| crystal | symmetry | case | theory | remark | volume [Å3/atom] | experiment |
|---|---|---|---|---|---|---|
| V3Te2 | #139 | - | DFT-LDA | - | 18.3 | - |
| AsOF | #33 | under uniaxial strain of +3% in the [001] direction | rVV10 | doubtful: it relaxed to a cell whose proportions differ from the given one's by over 8% | 16.6 | - |
| AlTa3C2 MAX phase | - | under uniaxial strain of +1% in the [1-100] direction | DFT (PBEsol) | - | 13.1 | unstrained AlTa3C2 (P63/mmc): volume 13.18 Å³/atom (293 K, diffraction) |
| SnNiCu | #131 | - | r2SCAN meta-GGA | - | 16.1 | - |
| Tl5Cl2Br3 | C2/m | - | r2SCAN meta-GGA | - | 35.6 | - |
| PbCsCO3F | #187 | +1.5% biaxial strain parallel to (0001) | PBEsol+SOC | - | 18.1 | unstrained PbCsCO3F (P-6m2): volume 18.35 Å³/atom (293 K, diffraction) |
| SrSiF6 | #148 | - | vdW-DF3-opt1 | - | 13.3 | - |
| MgCd4Te5 | I-4m2 | -1% biaxial strain in the (001) plane | DFT (PBEsol) | - | 33.8 | - |
| ordered AlP0.6As0.4 | #119 | - | SOGGA | - | 21.3 | - |
| Li2MgSnSe4 | I-4 | - | HSE06 hybrid DFT | - | 25.8 | - |
| Al3Ru4Si | #47 | - | PET-OMat-S (machine-learned potential) | - | 13.3 | - |
| CuNaC2 | #123 | -1% biaxial strain parallel to (110) | DFT (PBEsol) | - | 16.7 | - |